PBEsol gives KPbVO4 (Pnma) a volume per atom of 15.8 Å³ per atom. r2SCAN gives Hf8Zr2NiSb5 (I422) a mass density of 11.35 g/cc, a decomposition energy ΔEd (compound minus competing phases) of 37 meV per atom, a cohesive energy (E_coh) of 5.59 eV per atom and a DOS at the Fermi level of 0.60 per eV per atom. r2SCAN gives SrLaCu4 (Pmmm) a specific surface energy of the easiest face in its most favourable termination of 0.59 J/m2 and a Φ (lowest-energy face, lowest-energy termination) of 2.52 eV. HSE06 predicts that monoclinic ordered AgAlTe0.5Se1.5 (C2) has a calculated smallest direct band-gap energy Eg,dir of 2.20 eV. HSE06 predicts that tetragonal Ba3SnO5 (P4/ncc) has a net magnetization of 0.00 μB/atom. HSEsol gives trigonal MgCd2O3 (P-3m1) a volume per atom of 11.5 Å³ per atom. rev-vdW-DF2 gives BiSbTeSe2 (R3m) a net magnetization of 0.00 μB/atom. PBEsol predicts that the (105) surface of La4GeSe3 (I4/mmm) has a surface energy per unit area of 0.86 J/m2. r2SCAN+rVV10 predicts that monoclinic strontium monoaluminate (P21) has a formation energy from the elements of -3.37 eV per atom. As measured, it has a formation enthalpy of -2325 kJ/mol, or -3.442 eV/atom (298 K, Barin's thermochemical tables). r2SCAN predicts that an orthorhombic Hf3BeN(130) slab (Cmcm) has a WF of 3.92 eV. r2SCAN predicts that a helium interstitial in tetragonal TaPd6Ag (P4/mmm) (remark: in a cell of 16 atoms) has a binding energy (BE) of one additional He atom of -3.36 eV and an effective volume of one added helium atom of 9.3 Å³. r2SCAN+rVV10 gives orthorhombic Dy3Au4Zn2 (Amm2) a formation energy from the elements of -0.81 eV per atom. PBEsol predicts that monoclinic Sc2Zr3Ge4 (P21/c) has a net magnetization of 0.00 μB/atom. r2SCAN predicts that orthorhombic Tb2Pd3Al9 (Cmcm) has a volume per atom of 17.0 Å³ per atom. r2SCAN predicts that KRh2As2 (I4/mmm) has a volume per atom of 21.4 Å³ per atom. r2SCAN predicts that the (311) surface of NbNi2 (Fd-3m) has a WF of 4.44 eV.